Computed values

Compound; Space group; System; Theory; Result; measured
Cr₂OSe₂; I4/mmm; -; r2SCAN+rVV10; "calculated density 5.20 g cm⁻³; cohesive energy 4.42 eV/atom"; -
Y₂PtAs; Cmcm; -; r2SCAN+rVV10; magnetization M 0.00 Bohr magnetons per atom; -
CsSrTeCl; P4/nmm; -; r2SCAN+rVV10; ε_s 7.6; -
Y3CHSe2; R3m; -; r2SCAN meta-GGA; high-frequency dielectric constant ε_∞ (r2SCAN) 9.99; -
tetragonal thallium monoselenide; -; -; HSE06 hybrid DFT; atomic volume 29.6 Å^3/atom; volume 28.02 Å³/atom (diffraction)
LiYSF2; Cmcm; -; r2SCAN meta-GGA; "calculated density 3.83 g cm⁻³; formation energy with respect to competing phases 46 meV atom⁻¹; cohesive energy 5.32 eV/atom"; -
Zr₅Sn₃B; P6₃/mcm; -; r2SCAN meta-GGA; "calculated density 7.40 g cm⁻³; formation energy with respect to competing phases -32 meV atom⁻¹; cohesive energy 5.68 eV/atom; DOS(E_F) 0.54 per eV per atom"; -
Na₃Fe₂O₄; C222₁; transition: Curie; r2SCAN fit to orders, Monte Carlo; Curie temperature T_C by total-energy mapping 453 K; -
HgMoF₆; R3̄; -; r2SCAN+U; "maximum on-site magnetic moment 1.12 Bohr magnetons; μ_0M_s 0.00 T; energetic preference for ferromagnetism over the lowest-lying alternative ordering -2 meV per magnetic atom"; -
Co2GeS4; P-42m; -; r2SCAN meta-GGA; "maximum on-site magnetic moment 2.18 Bohr magnetons; μ_0M_s 0.00 T; energetic preference for ferromagnetism over the lowest-lying alternative ordering -142.3 meV per magnetic atom"; -
LaNiAl₂; Cmcm; -; r2SCAN meta-GGA; "calculated density 5.26 g cm⁻³; formation energy with respect to competing phases -4 meV atom⁻¹; cohesive energy 4.55 eV/atom; DOS(E_F) 0.51 per eV per atom"; -
Cr2NiBe2; I4/mmm; -; r2SCAN meta-GGA; "maximum on-site magnetic moment 2.89 Bohr magnetons; μ_0M_s 0.00 T; magnitude of the spin polarisation P at the Fermi energy 0.0 %; energetic preference for ferromagnetism over the lowest-lying alternative ordering -412 meV per magnetic atom"; -